Simulation summary

orthorhombic AsSc4Se3 (space group Cmmm, No. 65), -1.5% strain applied along the [010] axis / PBEsol / electronic density of states near the Fermi level (within about 0.2 eV): 0.468 states/eV per atom / total energy per atom referenced to zero strain: 3.178 meV/atom / uniaxial stress (+ tensile, − compressive): -3.357 GPa
orthorhombic Cr2NbO8Ti (space group C222, No. 21), 3 GPa / r2SCAN / net magnetic moment μ: 0.42 μ_B/atom
α-PbO2-type germania (space group Pbcn, No. 60) / G0W0+BSE / n_BSE(589 nm): 2.005; vs experiment: GeO2 (quartz, P3121): refractive index 1.735
monoclinic GeK2PbSnTe4 (space group Cm, No. 8) / mBEEF / onset energy of strong light absorption (abs. coeff. 10/μm): 1.389 eV / reflectance R at λ = 589 nm: 34.57 % / refractive index at 589 nm: 3.371 / k (589 nm): 1.226 / refractive index at 193 nm: 1.143 / k (193 nm): 1.536
orthorhombic Co4GeSi (space group Pmc21, No. 26) / r2SCAN (remark: doubtful: it includes the strain energy of another functional's geometry) / E_f: -0.18 eV atom⁻¹
rhombohedral C4F6 (space group R-3m, No. 166), 6 GPa / rVV10 (remark: doubtful) / average electron effective mass: 2.91 m_e
trigonal In4Pb (space group P-3m1, No. 164) / LDA / electronic density of states near the Fermi level (within about 0.2 eV): 0.442 states/eV per atom
Ru2CuNiAl4 (space group P4mm) / PET-OMat-S (machine-learned potential) / bulk modulus B0: 160 GPa
rhombohedral platinum (Pt) (space group R-3m, No. 166) / EAM (force field) / V/N: 15.1 Å3/atom; vs experiment: Pt (Fm-3m): volume 15.09 Å³/atom (diffraction)
rhombohedral F6FeIn (space group R-3m, No. 166) / r2SCAN (remark: not the ground state) / V/N: 11.0 Å3/atom
tetragonal As2BiK4SbZn4 (space group I4mm, No. 107) / PBEsol / bulk modulus B0: 26 GPa
BaAg2ZnSn (space group Imm2) / r2SCAN / V/N: 24.9 Å3/atom
rhombohedral C12H12CrO6 (space group R3, No. 146), 0.5 GPa / PET-OMAD-S+D3(BJ) (machine-learned potential) (remark: without LO-TO splitting) / top zone-centre optical mode: 3105 cm^-1
KNaAl2Ge2 (space group P4mm) / PET-OMAD-S (machine-learned potential) / minimum optical phonon frequency ω_min at the Γ point (imaginary modes negative): 86.54 cm^-1
trigonal N2PU2 (space group P-3m1, No. 164) / PBEsol+SOC / electronic density of states near the Fermi level (within about 0.2 eV): 1.940 states/eV per atom / largest single-site spin moment (m_max): 0.597 Bohr magnetons / magnitude of the largest atomic orbital magnetic moment: 0.999 Bohr magnetons; vs experiment: ordered moment 1.7 μB (for U, at 4 K, by neutron diffraction)
tetragonal lead selenide (PbSe) (space group I4/mmm, No. 139) / r²SCAN+rVV10 / computed minimum direct band gap: 1.398 eV; vs experiment: PbSe (rocksalt, Fm-3m): smallest direct gap 0.29 eV (300 K, direct)
tetragonal Al8Cu (space group I4/mmm, No. 139), +1% (001) biaxial strain / r²SCAN+rVV10 / computed E_gap: 0.00 eV
Ba2Pt3AgSn4 (space group P-4m2) / MS-PBEl / V/N: 24.5 Å3/atom
orthorhombic C2TaW (space group Imm2, No. 44) / HSE06 / computed E_gap: 0.00 eV
La2SnBr2 (space group R-3m) / r²SCAN+D3(BJ) / computed minimum direct band gap: 0.643 eV
monoclinic gallium(III) sulfide (space group Cc, No. 9), +2.4% (001) biaxial strain / PBEsol / V/N: 22.4 Å3/atom; vs experiment: unstrained Ga2S3 (Cc): volume 21.34 Å³/atom (294 K, diffraction)
MgHfZnCd (space group Cm) / r2SCAN / ρ: 8.306 g cm⁻³ / average nearest-neighbor distance ⟨dNN⟩: 2.854 Å / cell parameter a: 13.07 Å / unit-cell parameter b: 7.100 Å / unit cell dimension c: 9.182 Å / angle between the a and c axes of the conventional cell: 134.4 °
TaMoN2 (space group Pmm2), Pmm2 order with 17% unlike pairs / PET-OMAD-S (machine-learned potential) / E_f: -0.95 eV atom⁻¹
fluorite-type PtAl2 (space group Fm-3m), -1% uniaxial strain along [111] / LDA / computed E_gap: 0.00 eV; vs experiment: unstrained PtAl2 (Fm-3m): band gap 0 eV (a metal, no gap)
MoRuCoAl (space group Pmmm) / LDA / elastic-constant Debye temperature TD: 416.9 K
tetragonal N5O2Ta2Y3 (space group I4/mmm, No. 139) / HSE06 / computed minimum direct band gap: 1.402 eV
cubic AlGaNb6 (space group Pm-3, No. 200), using the Nb6AlSn cell parameters / HSE06 / computed E_gap: 0.00 eV
orthorhombic GeO4W (space group Pnna, No. 52), -2% (001) biaxial strain / sX-LDA / computed minimum direct band gap: 1.376 eV
monoclinic Cu9Zn2 (space group C2/m, No. 12) / PBEsol / E_f: -0.05 eV atom⁻¹
cubic MoSe3Sr (space group Pm-3m, No. 221) / PET-MAD-S 1.6 (machine-learned potential) / Hill shear modulus: 20.14 GPa / isotropic Young's modulus in the Voigt–Reuss–Hill (VRH) scheme: 54.93 GPa / elastic stiffness constant C11: 88.12 GPa / elastic stiffness constant C12: 56.70 GPa / elastic stiffness constant C44: 23.78 GPa / isotropic Poisson ratio (VRH): 0.364
rhombohedral As4Te3 (space group R-3m, No. 166), +1.2% (0001) biaxial strain / rev-vdW-DF2 / computed E_gap: 0.00 eV
trigonal BBrO3Pb2 (space group P321, No. 150) / HSE06 / bulk modulus B0: 31 GPa